DFT results

At the GFN1-xTB (tight binding) level, SnSi3 [P2/m] shows a volume per atom of 24.0 Å³ per atom.
According to PBEsol, monoclinic ordered Ga$_{0.25}$Al$_{0.75}$As$_{0.75}$Sb$_{0.25}$ [Cm] (under biaxial strain of -1.5% in the (100) plane) has a strain energy per atom of 5.146 meV per atom and an average in-plane stress (tensile positive) of -2.316 GPa.
According to OFR2, TaTi2SiC4 [P3m1] (-0.8% uniaxial strain along [0001]) has a near-Fermi-level density of states (DOS, window half-width ≈ 0.2 eV) of 0.271 states/eV per atom, a strain energy per atom of 0.596 meV per atom and a uniaxial stress (+ tensile, − compressive) of -1.657 GPa.
According to PBEsol, Pd2NiGa [P4/mmm] has a near-Fermi-level density of states (DOS, window half-width ≈ 0.2 eV) of 0.894 states/eV per atom, an average Fermi velocity of 2.739 10⁵ m/s, a spin polarisation in the vicinity of the Fermi level of -31.49 %, a polycrystalline shear modulus in the Voigt-Reuss-Hill approximation of 60.70 GPa, an E$_{VRH}$ of 164.5 GPa and a single-crystal elastic constant C11 of 252.2 GPa.
According to SevenNet-l3i5 (machine-learned potential), tetragonal MgRh$_2$PdB [P4/mmm] has a lowest Γ-point phonon frequency excluding acoustic modes (imaginary reported as negative) of 74.10 1/cm.
At the HSE06 level, monoclinic BaSr$_4$N$_2$S$_2$ [C2/m] shows a volume per atom of 26.0 Å³ per atom.
At the rVV10 level, Mg5S3Te2 [I-4m2] shows a ΔE$_f$ of -1.26 eV per atom.
At the LDA level, orthorhombic LiGaSeS [I2$_1$2$_1$2$_1$] (under biaxial strain of -0.75% in the (001) plane) shows a calculated smallest direct gap of 2.442 eV.
At the r2SCAN level, trigonal KSrBiI$_6$ [P312] (remark: doubtful) shows an electron effective mass m* of 1.14 mₑ.
According to PBEsol, orthorhombic Sr$_2$MgSb$_2$ [Cmc2$_1$] has a ΔE$_f$ of -0.94 eV per atom.
At the PBEsol level, trigonal SrCa$_2$S$_3$ [P$\bar{3}$m1] shows a static ε$_r$ of 11.7.
According to DD-r²SCANH, Na3AuS2 [R-3c] has a calculated energy gap of 4.44 eV.
According to HSE06, hexagonal LaPdGe [P6$_3$/mmc] (remark: doubtful: it includes the strain energy of another functional's geometry) has a ΔE$_f$ of -1.06 eV per atom.
At the SOGGA11 level, tetragonal TiAuIn$_2$ [P4/mmm] shows a near-Fermi-level density of states (DOS, window half-width ≈ 0.4 eV) of 0.587 states/eV per atom.
According to PET-OMat-S+D3(BJ) (machine-learned potential), trigonal Zn$_2$SCl$_2$ [P$\bar{3}$m1] has a polycrystalline shear modulus in the Voigt-Reuss-Hill approximation of 20.56 GPa, an E$_{VRH}$ of 52.41 GPa, a single-crystal elastic constant C11 of 102.1 GPa, a single-crystal elastic constant C12 of 36.56 GPa, a single-crystal elastic constant C13 of 14.86 GPa and a single-crystal elastic constant C33 of 46.51 GPa.
At the HSE06 level, tetragonal Mg$_2$YFe$_2$ [I4/mmm] (remark: doubtful: the run may have ended in a false, metastable or unconverged electronic or spin state) shows a lowest Γ-point phonon frequency excluding acoustic modes (imaginary reported as negative) of -349.4 1/cm.
According to r2SCAN, tetragonal HfTa$_2$Mo$_3$C$_6$ [P4/mmm] has a near-Fermi-level density of states (DOS, window half-width ≈ 0.4 eV) of 0.438 states/eV per atom.
At the MACE-MPA-0 (machine-learned potential) level, cubic Sr$_3$CaAu [Pm$\bar{3}$m] shows a ΔE$_f$ of -0.30 eV per atom.
At the r²SCAN+rVV10 level, tetragonal V$_3$Te$_2$ [I4/mmm] shows a near-Fermi-level density of states (DOS, window half-width ≈ 0.2 eV) of 0.739 states/eV per atom.
At the r²SCAN+D3(BJ) level, HgO [P3221] (+1.6% uniaxial strain along [0001]) shows a strain energy per atom of 0.667 meV per atom and a uniaxial stress (+ tensile, − compressive) of 0.844 GPa.
According to HSE06, Na3RbAg2Bi2 [Pm] has a volume per atom of 31.4 Å³ per atom.
At the M05 level, Mg2PbS3 [P-3m1] (-1% biaxial strain in the (0001) plane) shows a calculated smallest direct gap of 3.516 eV.
At the r2SCAN level, hexagonal ScBC [P6$_3$/mmc] shows a near-Fermi-level density of states (DOS, window half-width ≈ 0.2 eV) of 0.122 states/eV per atom, a direction-averaged Drude plasma frequency of 4.670 eV, a basal-plane Drude plasma energy ħω_p of 4.641 eV, a ħω_p,c of 4.727 eV, a direction-averaged resistivity scaling figure of merit (ρ$_{0λ}$) of 18.45 10⁻¹⁶ Ω m² and a (ρλ)_ab of 19.41 10⁻¹⁶ Ω m².
According to rVV10, monoclinic MoGaOBr$_4$ [C2] has a d$_{avg}$ (Br site to first-shell neighbours) of 2.559 Å.
At the r²SCAN50 level, B1 ZnO shows a calculated smallest direct gap of 7.859 eV. In experiments on ZnO (wurtzite, P63mc), the band gap is 3.37 eV (bulk).
At the WC level, tetragonal MoPt$_2$Ni [P4/mmm] shows a net magnetization of 0.36 μB per atom.
According to r2SCAN, monoclinic TiNbTa$_4$C$_6$ [C2/m] has a ΔE$_f$ of -0.82 eV per atom.
According to PET-OMAD-S (machine-learned potential), trigonal Y$_3$PdAg$_2$ [P$\bar{3}$m1] has a volume per atom of 22.1 Å³ per atom.
According to HSE06, trigonal GaAl$_5$N$_5$P [P3m1] (under biaxial strain of +2% in the (0001) plane) has a calculated energy gap of 0.00 eV.
According to PBEsol, tetragonal CaSnS$_2$ [P4/mmm] has a polycrystalline shear modulus in the Voigt-Reuss-Hill approximation of 33.17 GPa, an E$_{VRH}$ of 84.39 GPa, a Poisson's ratio (Voigt–Reuss–Hill average) of 0.272, a polycrystalline P-wave velocity of 5.143 km/s, a transverse acoustic velocity v$_T$ in polycrystalline form of 2.877 km/s and an elastic Debye temperature θ$_D$ of 334.8 K.
At the r2SCAN level, hexagonal CaYPd$_4$Mg$_2$ [P$\bar{6}$m2] shows an intrinsic resistivity at 300 K of 11.6 micro-ohm cm.
At the MS0 level, cubic TiSe$_2$ [Fd$\bar{3}$m] shows a volume per atom of 23.0 Å³ per atom. As measured, TiSe2 (P-3m1) has a volume of 21.80 Å³/atom (diffraction).